[HISS+SOC] trigonal RbHgGaF6 (rubidium mercury gallium fluoride) [P312] (remark: without LO-TO splitting): highest zone-center phonon = 531 cm⁻¹
[r2SCAN] rhombohedral RbCO3 [R-3c], -2.4% biaxial strain in the (11-20) plane (remark: doubtful: the result may have an error that comes from the set-up or the analysis; without LO-TO splitting): highest zone-center phonon = 1445 cm⁻¹
[r2SCAN+D3(BJ)] Al2Ge4O11 [P-1], on the lattice of Al2Si4O11 (remark: without LO-TO splitting): highest zone-center phonon = 1114 cm⁻¹
[vdW-DF2] rhombohedral BiGeTe2 [R-3m] (remark: without LO-TO splitting): highest zone-center phonon = 114 cm⁻¹
[PET-MAD-S 1.6 (machine-learned potential)] TaW2MoN4 [Pmm2] (remark: without LO-TO splitting): highest zone-center phonon = 574 cm⁻¹
[HSE06] monoclinic Rb4HCl2Br [P2/m], +1% uniaxial strain along [100], other dimensions held (remark: without LO-TO splitting): highest zone-center phonon = 433 cm⁻¹
[PBEsol] orthorhombic BeCdSe2 (beryllium cadmium selenide) [Pmc2_1] (remark: without LO-TO splitting): highest zone-center phonon = 519 cm⁻¹
[PBEsol] LiTaIrGa [F-43m] (remark: without LO-TO splitting): highest zone-center phonon = 433 cm⁻¹
[rVV10] trigonal V2PtS2Se4 [P3m1] (remark: without LO-TO splitting): highest zone-center phonon = 312 cm⁻¹
[BEEF-vdW] tetragonal intermetallic BaCuSn3 [I4mm] (remark: without LO-TO splitting): highest zone-center phonon = 158 cm⁻¹
[CHGNet 0.3.0 (machine-learned potential)] orthorhombic intermetallic W2AuPd3 [Pmm2], +0.8% uniaxial strain along [001] (remark: without LO-TO splitting): highest zone-center phonon = 159 cm⁻¹
[CHGNet 0.3.0 (machine-learned potential)] L12 TiPd3, -3% uniaxial strain along [111] (remark: without LO-TO splitting): highest zone-center phonon = 174 cm⁻¹
[CHGNet 0.3.0+D3(BJ) (machine-learned potential)] Mg2HgZn2O5 [R3m], at 12 GPa (remark: without LO-TO splitting): highest zone-center phonon = 640 cm⁻¹
[HSE06+D3] C2N2 [Pbca], at 4 GPa (remark: without LO-TO splitting): highest zone-center phonon = 2516 cm⁻¹; vs measured: C2N2 (Pbca) at ambient pressure: highest zone-centre phonon 2340 cm⁻¹ (20 K, Raman spectroscopy)
[PET-MAD-S 1.6 (machine-learned potential)] In5P2Sb3 [Imm2] (remark: without LO-TO splitting): highest zone-center phonon = 312 cm⁻¹
[PET-OMAD-S (machine-learned potential)] cubic intermetallic Ta3Pd [Pm-3n] (remark: without LO-TO splitting): highest zone-center phonon = 241 cm⁻¹
[PET-MAD-S 1.6 (machine-learned potential)] MgSnCl6 [R-3] (remark: without LO-TO splitting): highest zone-center phonon = 311 cm⁻¹
[GFN1-xTB (tight binding)] tetragonal In2AlP2As [I-4m2], -1.6% biaxial strain in the (001) plane (remark: without LO-TO splitting): highest zone-center phonon = 377 cm⁻¹
[PBEsol] tetragonal Zr2CuAs4 (zirconium copper arsenide) [P-4m2], -0.75% biaxial strain in the (001) plane (remark: without LO-TO splitting): highest zone-center phonon = 248 cm⁻¹
[HSE06] rhombohedral Li2NaInCl6 (lithium sodium indium chloride) [R3], -2.4% biaxial strain in the (10-10) plane (remark: without LO-TO splitting): highest zone-center phonon = 286 cm⁻¹
[HSE12s] tetragonal intermetallic Ni2PdIn [P4/mmm] (remark: doubtful; without LO-TO splitting): highest zone-center phonon = 195 cm⁻¹
[r2SCAN] CoPtCu10 [C2/m], at 3 GPa (remark: without LO-TO splitting): highest zone-center phonon = 269 cm⁻¹
[r2SCAN] Cs4Ca2Te3S [Cm], +3% shear strain between [001] and [010] (remark: without LO-TO splitting): highest zone-center phonon = 278 cm⁻¹
[LDA] tetragonal intermetallic AlNbPt2 [P4/mmm] (remark: without LO-TO splitting): highest zone-center phonon = 335 cm⁻¹